Simulation summary

| Crystal | Space group | Case | Functional | Cell volume per atom [Å3/atom] | lab value |
|---|---|---|---|---|---|
| NbTaY$_2$O$_8$ | C2 | (001) biaxial strain, ε = -2% | SevenNet-l3i5 (machine-learned potential) | 12.4 | - |
| AlLi$_3$N$_2$ | I4$_1$/amd | - | DFT (PBE) | 11.4 | AlLi3N2 (Ia-3): volume = 8.87 Å³/atom (diffraction) |
| Mg$_2$GeO$_4$ | P-3m1 | - | PET-MAD-S 1.6+D3(BJ) (machine-learned potential) | 10.8 | Mg2GeO4 (Fd-3m): volume = 10.01 Å³/atom (diffraction) |
| half-Heusler SnNiHf | - | - | MS2 | 18.3 | volume = 18.76 Å³/atom (diffraction) |
| GaSc$_4$YN$_6$ | C2 | - | DFT (PBE) | 11.8 | - |
| Fe5Pt3Ni4 | Pm | +1.2% biaxial strain in the (001) plane | DFT (PBEsol) | 12.3 | - |
| InScY$_2$N$_4$ | R-3m | - | PET-OMat-S (machine-learned potential) | 13.5 | - |
| LiH | Fm-3m | +1.6% uniaxial strain along [111] | DFT (PBEsol) | 8.0 | unstrained LiH (Fm-3m): volume = 8.45 Å³/atom (diffraction) |
| IrHfGe$_2$Si$_2$ | C2 | under an applied pressure of 5 GPa | r2SCAN meta-GGA | 15.0 | - |
| AuAgCd2 | Fm-3m | - | MACE-MPA-0 (machine-learned potential) | 19.3 | volume = 18.35 Å³/atom (diffraction) |
| KCuVN2 | P-4m2 | -0.5% biaxial strain in the (001) plane | DFT (PBEsol) | 14.9 | - |
| WNbS$_2$Se$_2$ | P3m1 | - | rev-vdW-DF2 | 20.0 | - |
| B2 AlIr | - | - | DFT-LDA | 13.1 | - |
| Cu$_2$Li$_2$NCl | Immm | - | DFT (PBEsol) | 15.8 | - |
| Mg$_4$CaBaSb$_4$ | P2/m | - | PET-OMat-S (machine-learned potential) | 31.1 | - |
| In$_3$Ni$_2$ | P-3m1 | (0001) biaxial strain, ε = -2% | PET-OMat-S (machine-learned potential) | 17.7 | unstrained In3Ni2 (P-3m1): volume = 17.65 Å³/atom (diffraction) |